First-principles data

* NiFe2O4 (space group #74): DFT-r2SCAN maximum atomic magnetic moment μ_max 3.81 Bohr magnetons, magnetic polarization J 0.32 T, energy change from FM to the most stable non-FM ordering -276 meV per magnetic atom; vs lab value: NiFe2O4 (inverse spinel, Fd-3m): ordered moment = 4.73 μB (for Fe, octahedral B site, neutron diffraction); NiFe2O4 (spinel, Fd-3m): saturation magnetisation = 0.339 T (290 K)
* Sr2La2Cu3O10 (space group #139): DFT-r2SCAN maximum atomic magnetic moment μ_max 0.54 Bohr magnetons, magnetic polarization J 0.00 T, unsigned degree of spin polarisation at E_F 0.00 %, energy change from FM to the most stable non-FM ordering -10 meV per magnetic atom
* Co6GeSi (space group I41/amd): DFT-r2SCAN maximum atomic magnetic moment μ_max 1.85 Bohr magnetons, magnetic polarization J 1.17 T, unsigned degree of spin polarisation at E_F 44 %, energy change from FM to the most stable non-FM ordering 124 meV per magnetic atom
* Cu7Al2O10 (space group #2): r²SCAN+U+rVV10 maximum atomic magnetic moment μ_max 0.67 Bohr magnetons, energy change from FM to the most stable non-FM ordering -46 meV per magnetic atom
* Ni3TeO6 (space group #206): r²SCAN+U maximum atomic magnetic moment μ_max 1.69 Bohr magnetons, magnetic polarization J 0.00 T, energy change from FM to the most stable non-FM ordering -4 meV per magnetic atom; vs lab value: Ni3TeO6 (R3): ordered moment = 2.03 μB (for Ni, neutron powder diffraction)
* Al8V7O24(BO3)F (space group #1): DFT-HSE06 (remark: the magnetic order is undecided) maximum atomic magnetic moment μ_max 0.73 Bohr magnetons, magnetic polarization J 0.16 T, energy change from FM to the most stable non-FM ordering 0.0 meV per magnetic atom
* AgTiTe2 (space group #156): DFT-r2SCAN (remark: the magnetic order is undecided) maximum atomic magnetic moment μ_max 0.91 Bohr magnetons, magnetic polarization J 0.11 T, energy change from FM to the most stable non-FM ordering 0.0 meV per magnetic atom
* MnV2Se3 (space group P-6m2): DFT-r2SCAN maximum atomic magnetic moment μ_max 4.38 Bohr magnetons, magnetic polarization J 0.00 T, energy change from FM to the most stable non-FM ordering -171 meV per magnetic atom
* UOTe (space group P4/nmm): DFT-r2SCAN maximum atomic magnetic moment μ_max 1.79 Bohr magnetons, magnetic polarization J 0.38 T, unsigned degree of spin polarisation at E_F 65 %, energy change from FM to the most stable non-FM ordering 6 meV per magnetic atom; vs lab value: ordered moment = 2 μB (PbFCl type, for U)
* TiMnSi (space group #189): DFT-r2SCAN maximum atomic magnetic moment μ_max 3.07 Bohr magnetons, magnetic polarization J 0.67 T, unsigned degree of spin polarisation at E_F 29 %, energy change from FM to the most stable non-FM ordering 80 meV per magnetic atom
* MnPtI4 (space group P42/mcm): r²SCAN+U+rVV10 (remark: the magnetic order is undecided) maximum atomic magnetic moment μ_max 4.49 Bohr magnetons, magnetic polarization J 0.00 T, energy change from FM to the most stable non-FM ordering 0.0 meV per magnetic atom
* CsTi2As2O (space group #123): DFT-r2SCAN (remark: the magnetic order is undecided) maximum atomic magnetic moment μ_max 0.17 Bohr magnetons, magnetic polarization J 0.04 T, unsigned degree of spin polarisation at E_F 37 %, energy change from FM to the most stable non-FM ordering 0.0 meV per magnetic atom
* Ca6FeCrN6 (space group Amm2): DFT-r2SCAN maximum atomic magnetic moment μ_max 2.17 Bohr magnetons, magnetic polarization J 0.00 T, energy change from FM to the most stable non-FM ordering -12 meV per magnetic atom
* SnV2Br6 (space group #2): r²SCAN+rVV10 maximum atomic magnetic moment μ_max 2.48 Bohr magnetons, magnetic polarization J 0.00 T, energy change from FM to the most stable non-FM ordering -104.6 meV per magnetic atom
* CaFeO2 (space group R-3m): DFT-r2SCAN maximum atomic magnetic moment μ_max 3.51 Bohr magnetons, magnetic polarization J 0.00 T, energy change from FM to the most stable non-FM ordering -1 meV per magnetic atom
* NiPd (space group #12): DFT-r2SCAN maximum atomic magnetic moment μ_max 1.03 Bohr magnetons, magnetic polarization J 0.53 T, unsigned degree of spin polarisation at E_F 65 %, energy change from FM to the most stable non-FM ordering 19.2 meV per magnetic atom
* SrReO4 (space group #40): DFT-r2SCAN (remark: the magnetic order is undecided) maximum atomic magnetic moment μ_max 0.10 Bohr magnetons, magnetic polarization J 0.04 T, unsigned degree of spin polarisation at E_F 71 %, energy change from FM to the most stable non-FM ordering 2 meV per magnetic atom
* Zn29PtTe24S6 (space group #5): HSEsol (remark: the magnetic order is undecided) maximum atomic magnetic moment μ_max 0.68 Bohr magnetons, magnetic polarization J 0.01 T
* TiMnFeCo (space group #216): DFT-r2SCAN maximum atomic magnetic moment μ_max 3.07 Bohr magnetons, magnetic polarization J 1.17 T, unsigned degree of spin polarisation at E_F 11 %, energy change from FM to the most stable non-FM ordering 58 meV per magnetic atom
* Ca2CoMnSi2O10 (space group #2): DFT-HSE06 maximum atomic magnetic moment μ_max 2.53 Bohr magnetons, magnetic polarization J 0.00 T, energy change from FM to the most stable non-FM ordering -36 meV per magnetic atom
* Bi23MoAs8Te24 (space group Cm): r²SCAN+rVV10 maximum atomic magnetic moment μ_max 2.18 Bohr magnetons, magnetic polarization J 0.00 T, energy change from FM to the most stable non-FM ordering -1 meV per magnetic atom
* Ca4Zr3W4C8 (space group #12): DFT-r2SCAN (remark: the magnetic order is undecided) maximum atomic magnetic moment μ_max 0.13 Bohr magnetons, magnetic polarization J 0.09 T, unsigned degree of spin polarisation at E_F 10 %
* Ni2RuWRe2O11F (space group #38): DFT-r2SCAN (remark: the magnetic order is undecided) maximum atomic magnetic moment μ_max 1.58 Bohr magnetons, magnetic polarization J 0.18 T, unsigned degree of spin polarisation at E_F 100 %, energy change from FM to the most stable non-FM ordering 4 meV per magnetic atom
* Cs2Ni5Mn2Al2O14 (space group #2): r²SCAN+U+rVV10 (remark: the magnetic order is undecided) maximum atomic magnetic moment μ_max 1.66 Bohr magnetons, magnetic polarization J 0.07 T, energy change from FM to the most stable non-FM ordering -66 meV per magnetic atom